First-principles data

Crystal  Space group  Case  Functional  Remark  Result  experiment
TiMo₈  I4/mmm  -  r2SCAN meta-GGA  -  atomic volume 15.6 A^3/atom  -
ZrWCSi  R3m  -  MACE-MPA-0 (machine-learned potential)  -  formation enthalpy -0.33 eV/atom  -
Zn5STe4  I-4  -  SevenNet-0 (machine-learned potential)  -  minimum optical phonon frequency ω_min at the Γ point (imaginary modes negative) 52.44 cm^-1  -
Na₂ScTiO₄  P2/m  +0.8% biaxial strain parallel to (001)  HSE06 hybrid DFT  -  magnetic moment 0.12 μ_B/atom  -
MoFe₄Au  F4̄3m  +2% biaxial strain parallel to (001)  PBEsol+DMFT  -  largest long-lived d-shell local moment in the paramagnetic state 1.228 Bohr magnetons; largest instantaneous d-electron local moment 2.108 Bohr magnetons; quasiparticle mass enhancement 1/Z 2.889  -
LaMoN₃  P2₁/m  -2% biaxial strain parallel to (001)  DFT (PBEsol)  -  electron band mass 0.71 m0  -
Rb2GeBr3Cl2I  Cm  Cm order with 50% unlike pairs  DFT-LDA  doubtful: it includes the strain energy of another functional's geometry  energy relative to the Cm ordering with 60% unlike pairs 2.127 meV atom⁻¹  -
Rb3CsAg2Bi2  Pm  -  DFT (PBEsol)  -  Voigt–Reuss–Hill shear modulus 6.33 GPa; E_Hill 16.65 GPa; ν (Hill average) 0.316; aggregate compressional wave velocity V_P 2.085 km/s; S-wave velocity of the polycrystalline material 1.082 km/s  -
Rh3Co4Pt  Pmm2  -  DFT (PBEsol)  -  magnetic moment 1.11 μ_B/atom  -
CuPt-ordered GaP₀.₅As₀.₅  -  at p = 1.5 GPa  GLLB-SC  -  hole conductivity effective mass (directional harmonic mean) 0.185 m0  -
Pt₆Cu₂Zn  Fmmm  fixed Au₆Cu₂Zn cell  HSE12s  doubtful: it relaxed to a cell whose proportions differ from the given one's by over 8%  theoretical bandgap 0.00 eV  -
NiPdAuZn₃  I4/mmm  -0.75% biaxial strain parallel to (110)  HSE06 hybrid DFT  -  atomic volume 13.9 A^3/atom  -
sodium aluminum hexafluoride (Na₃AlF₆)  I4/mmm  -  PET-MAD-S 1.6 (machine-learned potential)  -  atomic volume 14.0 A^3/atom  Na3AlF6 (P21/c): volume 11.79 Å³/atom (295 K, diffraction)
ordered ZnTe₀.₄S₀.₂Se₀.₄  P1  ordered P1 structure with 61% unlike-atom pairs  DFT (PBEsol)  -  energy relative to the P1 ordering with 67% unlike pairs 0.074 meV atom⁻¹  -
W₅Ta₄Co  P4/mmm  -  PBEsol+DMFT  -  theoretical bandgap 0.00 eV  -
Ba₄Sr₃MgGe₄  Pm  +0.75% biaxial strain parallel to (001)  MACE-MPA-0+D3(BJ) (machine-learned potential)  -  strain energy 0.530 meV atom⁻¹; mean biaxial stress (tension positive) 0.335 GPa  -